{"compound": "BaMg2AgZn", "space_group": "I4mm", "method": "hybrid DFT (HSE06)", "V/N [Å³/atom]": 27.0}
{"compound": "Li3PS4 (lithium orthothiophosphate)", "space_group": "I-42m, #121", "system": "in the unit cell of Li3PSe4", "method": "r²SCAN+D3(BJ)", "frequency of the lowest Γ-point optical mode (negative values denote imaginary frequencies) [cm-1]": 106.8, "mean electronic dielectric constant ε∞": 3.644, "long-wavelength refractive index n∞ averaged over polarisation directions": 1.909, "birefringence (ne − no)": 0.033}
{"compound": "YRhH6", "space_group": "R-3m", "method": "DFT (PBEsol)", "density [g/cc]": 5.208, "average nearest-neighbor distance ⟨dNN⟩ [Å]": 1.735, "lattice constant a [Å]": 4.388, "unit-cell parameter c [Å]": 11.35, "average nearest-neighbor distance at the 12-coordinate Y site [Å]": 2.410}
{"compound": "TiLi2N2", "space_group": "P-3m1, #164", "system": "+2.4% strain applied along the [1-100] axis", "method": "DFT (PBEsol)", "frequency of the lowest Γ-point optical mode (negative values denote imaginary frequencies) [cm-1]": 66.88, "mean electronic dielectric constant ε∞": 10.33, "long-wavelength refractive index n∞ averaged over polarisation directions": 3.214}
{"compound": "Al4GaPSb4", "space_group": "R3m, #160", "method": "hybrid DFT (HSE06)", "calculated band gap [eV]": 0.78}
{"compound": "CuPd", "space_group": "P-6m2, #187", "method": "DFT (PBEsol)", "electron-phonon resistivity at 300 K [micro-ohm cm]": 3.2, "lab value": "CuPd (Pm-3m): resistivity = 5.48 μΩ cm (polycrystal, 295 K, resistometry)"}
{"compound": "AgNiC4N4", "space_group": "Cmcm, #63", "method": "DFT (LDA)", "remark": "doubtful: it includes the strain energy of another functional's geometry", "ΔHf [eV atom⁻¹]": 0.54}
{"compound": "BiTeF", "space_group": "P63mc, #186", "system": "-1% isotropic strain within the (0001) plane", "method": "DFT (r2SCAN)", "remark": "without LO-TO splitting", "highest Γ-point phonon frequency [cm-1]": 218}
{"compound": "Mg2Sn4BiAs3", "space_group": "Cm", "method": "TASK", "calculated band gap [eV]": 0.00}
{"compound": "Cd4Mg2TeSSe4", "space_group": "C2/m, #12", "method": "hybrid DFT (HSE06)", "remark": "doubtful: it includes the strain energy of another functional's geometry", "enthalpy of mixing ΔH_mix from the Immm end members MgCd2SSe2 and MgCd2TeSe2 [meV per atom]": 2.521}
{"compound": "PdCaN", "space_group": "P42/mmc, #131", "method": "DFT (r2SCAN)", "electron-phonon resistivity at 300 K [micro-ohm cm]": 6.3}
{"compound": "In4BAsP2Sb2", "space_group": "Cm, #8", "method": "hybrid DFT (HSE06)", "ΔHf [eV atom⁻¹]": -0.12}
{"compound": "GaHf2Sb3", "space_group": "P-4m2, #115", "system": "under 3 GPa pressure", "method": "DFT (r2SCAN)", "V/N [Å³/atom]": 21.5}
{"compound": "Ge4C", "space_group": "R3m", "method": "hybrid DFT (HSE06)", "calculated band gap [eV]": 0.00}
{"compound": "GaSCl", "space_group": "P21/m, #11", "method": "rVV10", "V/N [Å³/atom]": 24.2}
{"compound": "FeCa2O3", "space_group": "Immm, #71", "system": "in the unit cell of Sr2FeO3", "method": "hybrid DFT (HSE06)", "total magnetic moment per atom [μ_B/atom]": 0.67}
{"compound": "GeO (germanium(II) oxide)", "space_group": "Pmn21, #31", "method": "optB88-vdW", "frequency of the lowest Γ-point optical mode (negative values denote imaginary frequencies) [cm-1]": 113.4}
{"compound": "AlInAsSb", "space_group": "R3m, #160", "method": "hybrid DFT (HSE06)", "calculated smallest direct gap [eV]": 0.341}
{"compound": "ε-Fe2N-type vanadium hemicarbide", "method": "SOGGA11", "remark": "without LO-TO splitting", "highest Γ-point phonon frequency [cm-1]": 676}
{"compound": "PbBeSb2", "space_group": "I-42d, #122", "system": "+1% isotropic strain within the (100) plane", "method": "DFT (r2SCAN)", "remark": "without LO-TO splitting", "highest Γ-point phonon frequency [cm-1]": 460}
{"compound": "NiRhAl4", "space_group": "I4/mmm, #139", "system": "in the unit cell of Mg4RhNi", "method": "AM05", "DOS within ~0.2 eV of EF [states/eV per atom]": 0.469}
{"compound": "InAuBaGe2", "space_group": "I-4m2, #119", "method": "PET-OMat-S (machine-learned potential)", "frequency of the lowest Γ-point optical mode (negative values denote imaginary frequencies) [cm-1]": -29.96}
{"compound": "ScGa4YN6", "space_group": "P3m1, #156", "system": "in the unit cell of YGa4AlN6", "method": "DD-PBE0", "calculated smallest direct gap [eV]": 3.483}
{"compound": "ScSbO4", "space_group": "I41/a, #88", "method": "DFT (PBEsol)", "electron effective mass [mₑ]": 0.42}